Hf2TiRh3 (P4/mmm) / GGA-PBEsol / frequency of the lowest Γ-point optical mode (negative values denote imaginary frequencies) 59.68 cm^-1
C14 HfMn2, vanadium at the hafnium position, 1/12 substitution / GGA-PBEsol (remark: doubtful: the cells may be in different spin or electronic states, so their differences needn't come from the stated change) / ΔE_sub 0.7 eV
Sr2Cu3InGe4 (P-4m2), gallium at the indium position, 1/4 substitution / DFT-LDA (remark: doubtful: it includes the strain energy of another functional's geometry) / ΔE_sub -0.3 eV
LiCO2 (P21/c) / GGA-PBEsol (remark: doubtful) / a 3.987 Å / unit cell dimension b 4.764 Å [measured: a = 3.4 Å (diffraction, on the paper's own axes)]
SrLaAu3 (Cmcm), (1 1 0)-oriented surface, film thickness 7.9 Å / r²SCAN / surface energy per unit area 0.9 J/m2
ZrPdAs (P31m) / r²SCAN / N(E) within ~0.4 eV of E_F 0.576 states/eV per atom
IrP2 (P21/c), (0 1 0)-oriented surface, film thickness 11.6 Å / HISS / calculated bandgap energy 0.7 eV [measured: bulk IrP2 (arsenopyrite, P21/c): optical gap 1.1 eV (single crystal, 295 K, contains 0.24 wt% Sn and 0.006 wt% Cu, optical absorption)]
ZrSn2S2Se4 (P3m1), Pb substituting for Sn (next to 3 S and 3 Se), 1 in 8 / r2SCAN+D3(BJ) / ΔE_sub 1.2 eV
SrCa5Ag6 (P2/m), neutral strontium-on-calcium antisite (site 3 of 3), 24 atoms per supercell, pure elements as reference / BEEF-vdW (remark: doubtful: it includes the strain energy of another functional's geometry) / formation energy 0.2 eV
Al2PSb (R-3m) / HSE / N(E) within ~0.4 eV of E_F 0.299 states/eV per atom
Mg2ZnO3 (Cmc21), (1 1 0)-oriented surface, film thickness 9.8 Å / PBEsol+D3(BJ) / electron affinity 3.4 eV
MAX-phase Nb2GaC, nitrogen at the carbon position, 1/8 substitution / r2SCAN-L / N(E) within ~0.4 eV of E_F 0.423 states/eV per atom
Ti4In2C (I41/amd), (0 0 1)-oriented surface, film thickness 19.1 Å / DFT-LDA / N(E) within ~0.2 eV of E_F 0.989 states/eV per atom
Ti2GaC MAX phase (P63/mmc) / DFT-LDA / N(E) within ~0.4 eV of E_F 0.398 states/eV per atom
BaLaAgS3 (P21/m), neutral sulfur-on-silver antisite, 24 atoms per supercell, pure elements as reference / r2SCAN+D3(BJ) / formation energy 1.2 eV
wurtzite InP (P63mc), copper at the indium position, 1/24 substitution / AM05 / calculated max. energy gap near E_F 0.583 eV / calculated energy separation between the highest filled and lowest empty states 0.000 eV [measured: InP (P63mc): band gap 1.42 eV (nanostructure, 300 K, photoluminescence)]
Sn2PtS6 (R-3), atomically thin sheet, N = 2 layers / r2SCAN+rVV10 / electron affinity 4.7 eV
cinnabar-type HgSe (P3221), Mo substituting for Hg, 1 in 12 / r2SCAN+rVV10 (remark: doubtful: the moment doesn't fit the electron count, so bands are partly filled on this k-mesh) / calculated max. energy gap near E_F 0.463 eV / calculated energy separation between the highest filled and lowest empty states 0.000 eV [measured: undoped HgSe (F-43m): band gap 0.0 eV (zero-gap material)]
B2CS (I-42d), (1 1 0)-oriented surface, film thickness 7.3 Å / GGA-PBEsol / surface energy per unit area 1.9 J/m2
KCrS2 (P-3m1), (10-10)-oriented surface, film thickness 12.4 Å / SCAN+rVV10 / VBM depth below vacuum 4.3 eV
Ba2Sc2Sb2P (I4/mmm), neutral Sc-on-Sb antisite, 35-atom cell / r²SCAN / N(E) within ~0.4 eV of E_F 0.848 states/eV per atom
TiMoGe4 (C2/m), neutral germanium-site vacancy (next to 5 Ge, 3 Mo and 2 Ti), 36 atoms per supercell, pure elements as reference / GGA-PBEsol / formation energy 2.4 eV
Rh2Pt (P-3m1), (0001)-oriented surface, film thickness 19.9 Å / r2SCAN+SOC / N(E) within ~0.2 eV of E_F 1.544 states/eV per atom
GdAl2Si2 (P-3m1), neutral silicon-on-aluminum antisite, supercell of 30 atoms / HSE12s / N(E) within ~0.4 eV of E_F 0.275 states/eV per atom / spin polarisation near the Fermi level 5.95 % / cell spin magnetic moment 43.35 μ_B / largest single-site spin moment (m_max) 7.162 μ_B